DFT results

NbTaC (P3m1, no. 156)
functional: PBEsol
remark: doubtful: it includes the strain energy of another functional's geometry
formation energy: -0.60 eV/atom

SnSi5C6 (P3m1, no. 156), -3% uniaxial strain along [11-20]
functional: GFN1-xTB (tight binding)
volume per atom: 11.4 Å^3/atom

AgCoSi2 (Pmn2_1, no. 31), at 1.5 GPa
functional: PBEsol
computed E_g: 0.00 eV

ZnMgO2 (P-4m2, no. 115), +3.6% shear strain between [100] and [001]
functional: HSE06@PBE
computed E_g: 3.82 eV
experiment: Mg0.5Zn0.5O (alloy): band gap 4.5 eV (film, metastable solid solution)

Mo3TaSe8, nanosheet
functional: r2SCAN
work function: 5.47 eV

SeO2 (P41212)
functional: PBE
volume per atom: 16.2 Å^3/atom
experiment: SeO2 (P42/mbc): volume 14.65 Å³/atom (173 K, diffraction)

Ga4PAs3 (Pm), at 1 GPa
functional: HSE06@PBE
computed E_g: 1.55 eV
experiment: Ga4PAs3 (alloy, F-43m): band gap 1.72 eV (film, photoluminescence)

ZrMoN2 (Pnnm, no. 58)
functional: r2SCAN
D(E) averaged from about 0.2 eV below to about 0.2 eV above E_F: 0.446 states/eV per atom

V2AgLaO6 (P4/mmm, no. 123)
functional: PBE
D(E) averaged from about 0.2 eV below to about 0.2 eV above E_F: 0.270 states/eV per atom
maximum site-projected spin moment: 0.762 μ_B

ScSi2NbO8 (I-4m2, no. 119)
functional: HSE06
computed E_g: 4.45 eV

BaTiO3 (Amm2), -1.2% biaxial strain in the (100) plane
functional: revPBE
volume per atom: 13.7 Å^3/atom
experiment: unstrained BaTiO3 (Amm2): volume 12.85 Å³/atom (diffraction)

As4P3Br3, nanosheet, -2.4% uniaxial strain along a shortest lattice vector
functional: PBE
remark: doubtful
ionization energy: 5.39 eV

NiIrRu2 (P2/m, no. 10)
functional: PBEsol
D(E) averaged from about 0.2 eV below to about 0.2 eV above E_F: 1.220 states/eV per atom
avg. Fermi velocity v_F: 3.868 10⁵ m/s

Bi6PbS10 (R-3m, no. 166)
functional: PET-OMat-S+D3(BJ) (machine-learned potential)
volume per atom: 25.6 Å^3/atom

SnGeSi2O8 (Imm2, no. 44)
functional: SevenNet-l3i5 (machine-learned potential)
remark: without LO-TO splitting
highest optical phonon frequency at Γ: 870 cm^-1

InZn2AgS4 (I-42m, no. 121)
functional: PBEsol
mass density: 4.669 g/cm^3
mean nearest-neighbor separation: 2.372 angstrom
a-axis length: 5.541 angstrom
lattice parameter c: 11.16 angstrom
S-site bond length averaged over the 4 nearest neighbours: 2.407 angstrom